First-principles data

| crystal | symmetry | case | functional | calculated E_gap [eV] | measured |
|---|---|---|---|---|---|
| beta-HfNI | - | - | DFT-HSE06 | 1.79 | - |
| Fe2VAl | P4/mmm | - | DFT-HSE06 | 0.97 | - |
| LaYAl2O6 | Pmc21 | - | DFT-r2SCAN | 5.31 | - |
| scheelite-type MoCaO₄ | - | - | DFT-HSE06 | 4.88 | band gap 4.76 eV (single crystal, optical absorption edge) |
| BiK₂SbTe₄ | R3̄m | - | HSE06 with spin-orbit coupling | 0.72 | - |
| Be₁₂Zn₃GeSe₁₆ | R3m | no spin | r2SCANh | 2.50 | - |
| SnMgCuLiS₄ | Pc | - | DFT-HSE06 | 2.24 | - |
| Al₃Na₄HSi₃O₁₂ | P4̄3n | - | DFT-HSE06 | 5.65 | - |